Simulation summary

[DFT-LDA] Mg2SnS4 (Cmc21, No. 36): electron effective mass m* = 0.45 mₑ
[HSE06 hybrid DFT] scheelite-type YVO4: a-axis length = 5.019 angstrom, lattice constant c = 11.20 angstrom, density = 4.799 g/cm^3, mean distance to the closest neighbouring atom = 1.819 angstrom, minimum distance from Y to its nearest neighbors = 2.354 angstrom, longest center-to-vertex distance in the Y coordination polyhedron = 2.384 angstrom [measured: a = 5.04, c = 11.24 Å (powder, X-ray diffraction); YVO4 (I41/amd): density = 4.23 g/cm³ (single crystal, 300 K)]
[PET-OMAD-S (machine-learned potential)] Sr3Au2Sn3Pb (P-1, No. 2), P1 order with 0% unlike pairs: mean atomic volume = 28 Å³/atom
[PET-OMat-S (machine-learned potential)] BaPt (P63/mmc): second-order elastic constant C44 = 6.24 GPa, ν_H = 0.386, polycrystalline longitudinal sound velocity = 2.549 km/s, v_t (polycrystal) = 1.100 km/s, elastic Debye temperature θ_D = 117.0 K
[r2SCAN meta-GGA] Mg2Pd6B (Fm-3m), +1.5% uniaxial strain along [110]: mean atomic volume = 15 Å³/atom
[DD-r²SCANH] C14H14N4O4 (P-1, No. 2), +3% biaxial strain in the (001) plane: computed E_g = 4.8 eV
[HSE06@PBE] In3AlP3As (Cm, No. 8), +1.2% biaxial strain in the (010) plane: computed E_g = 1.4 eV
[PET-MAD-S 1.6 (machine-learned potential)] Ba6CaAu (I4/mmm): G_H = 3.58 GPa, Young's modulus E in the Hill approximation = 9.61 GPa, second-order elastic constant C11 = 12.43 GPa, second-order elastic constant C12 = 10.10 GPa, second-order elastic constant C13 = 7.53 GPa, second-order elastic constant C33 = 16.37 GPa